SrCaPb (Pnma) by PBE → theoretical Eg 0.27 eV
TlTeBrCl6 (No. 156) by HSE06 → theoretical Eg 3.10 eV
magnesium indium selenide (MgIn2Se4) (No. 166) by HSE06 → theoretical Eg 1.27 eV
AgYS2 (No. 227) by HSE06 → theoretical Eg 2.83 eV
Li2CoGe3 (No. 194) by r2SCAN → theoretical Eg 0.00 eV
V6O5F2 (R-3m) by r2SCAN+U+rVV10 → theoretical Eg 2.64 eV
vanadium(IV) fluoride (VF4) (No. 109) by r2SCAN+U → theoretical Eg 1.48 eV
KCaH3 (No. 62) by HSE06 → theoretical Eg 4.53 eV
ordered Mg0.5Zn0.5P2 (No. 7) by r2SCANh → theoretical Eg 2.11 eV
CsBiSiS4 (No. 14) by DD-RSH-CAM with spin-orbit coupling → theoretical Eg 3.25 eV
HgAu2(CN)4 (No. 12) by r2SCAN+rVV10 → theoretical Eg 1.67 eV
cubic vacancy-ordered double perovskite rubidium hexaiodotellurate(IV) by HSE06 → theoretical Eg 1.70 eV; vs experiment: Rb2TeI6 (P4/mnc): optical gap 1.46 eV (300 K, diffuse reflectance)
cubic strontium hafnium oxide by DD-r2SCANH with spin-orbit coupling → theoretical Eg 6.42 eV; vs experiment: band gap 6.1 eV (cubic perovskite)
Rb4K2Xe3Te3 (No. 139) by HSE06 → theoretical Eg 3.02 eV
Li3Al2H8(BH4) (P21) by evGW0 → theoretical Eg 9.38 eV
Be2BCN (No. 160) by HSE06 → theoretical Eg 1.95 eV
Na3SbTe4 (No. 217) by HSE06 → theoretical Eg 0.41 eV
ZrIr (No. 63) by PBE → theoretical Eg 0.00 eV
Sr6NiI10 (P-1) by r2SCAN → theoretical Eg 1.07 eV
disodium peroxide (Na2O2) (No. 189) by r2SCAN+rVV10 → theoretical Eg 2.47 eV
Sr2BiH (No. 129) by HSE06 → theoretical Eg 1.28 eV
MgAuF5 (No. 2) by HSE06 → theoretical Eg 4.45 eV
Zr2GaAl3 (P63/mmc) by r2SCAN → theoretical Eg 0.00 eV
CrMo2S4 (No. 12) by HSE06 → theoretical Eg 0.00 eV